First-principles data

Within BLYP, C16 Zr2Ni (I4/mcm) (+1.6% biaxial strain in the (001) plane) is found to have a volume per atom of 19.4 Å^3/atom. Measurements on unstrained Zr2Ni (I4/mcm) find a volume of 18.32 Å³/atom (diffraction).
Within HSE06@PBE, magnesium telluride (Fm-3m) (uniaxially strained by -1% along [111]) is found to have a theoretical minimum vertical band gap of 3.140 eV. Experiment gives unstrained MgTe (zincblende, F-43m) a band gap of 3.4 eV (direct, low temperature).
Within r2SCAN meta-GGA, ZrNbAg2 (Amm2) (with the lattice vectors of ZrNbCu2) is found to have a density of states N(E) averaged over approximately E_F ± 0.2 eV of 0.879 states/eV per atom and an average Fermi velocity of 2.312 10⁵ m/s.
Ba4HfZrTi2O12 (Amm2) was studied in SevenNet-0 (machine-learned potential), where its volume per atom equals 14.4 Å^3/atom.
Within DFT (PBEsol), Na2LaYO4 (C2/m) (uniaxially strained by -1% along [100]) is found to have an electron band mass of 0.45 m0.
RuNi2Pb (Fm-3m) was studied in MS2, where its density of states N(E) averaged over approximately E_F ± 0.2 eV equals 1.005 states/eV per atom and its average Fermi velocity equals 2.016 10⁵ m/s.
Ruddlesden-Popper Ba2SnO4 (I4/mmm) (+3% biaxial strain in the (110) plane, other dimensions held) was studied in MACE-MPA-0 (machine-learned potential), where its elastic strain energy equals 20.10 meV/atom and its average in-plane stress (σ_xx + σ_yy)/2 (tensile > 0) equals 5.620 GPa.
Within PBE+D3, an ultrathin sheet of CdZnBr4 (remark: doubtful) is found to have a directionally averaged hole effective mass (harmonic mean) of 0.969 m0.
Within DFT (PBE), CdInAlO4 (R3m) is found to have a theoretical density of 5.940 g/cm³, an average nearest-neighbour interatomic distance of 2.018 angstrom, a cell length a of 3.362 angstrom, a c-axis length of 27.27 angstrom and an average of the 4 shortest interatomic distances from the Cd site of 2.182 angstrom.
Within DFT (PBE), SnGeSi6 (Cm) is found to have a cell length a of 7.981 angstrom, a b-axis lattice constant of 7.997 angstrom, a c-axis length of 5.657 angstrom, a theoretical density of 3.310 g/cm³ and an average nearest-neighbour interatomic distance of 2.423 angstrom.
TaTiS2Se2 (P3m1) was studied in PBE+D3(BJ), where its density of states N(E) averaged over approximately E_F ± 0.2 eV equals 0.518 states/eV per atom.
Within PBE+D3(BJ), tetragonal stannous oxide (-1.5% (001) biaxial strain) is found to have a frequency of the lowest Γ-point optical mode (negative values denote imaginary frequencies) of 113.6 cm-1.
Within DFT (PBE), Ga4P2AsSb (P-42m) is found to have a volume per atom of 23.7 Å^3/atom.
trimolybdenum phosphide (I-42m) (uniaxially strained by -2.25% along [001]) was studied in PET-OMat-S (machine-learned potential), where its volume per atom equals 14.5 Å^3/atom. Experiment gives unstrained Mo3P (I-42m) a volume of 14.46 Å³/atom (173 K, diffraction).
Within PET-OMAD-S (machine-learned potential), InGa3AsSb3 (R3m) is found to have a volume per atom of 28.4 Å^3/atom.
Ga3Al3P5As (P3m1) (-0.5% (0001) biaxial strain) was studied in DFT (PBEsol), where its volume per atom equals 20.5 Å^3/atom.